Fe3Sb2O4Br4 (Cmce): calculated and measured properties

Volume: calculated: r2SCAN+U+rVV10 21.69 Å³/atom; r2SCAN+rVV10 21.3 Å³/atom | measured: 21.85 Å³/atom (293 K, diffraction)